crystal	theory	volume [A^3/atom]	lab value
rock-salt potassium chloride	PET-OMAD-S (machine-learned potential)	30	volume 31.15 Å³/atom (diffraction)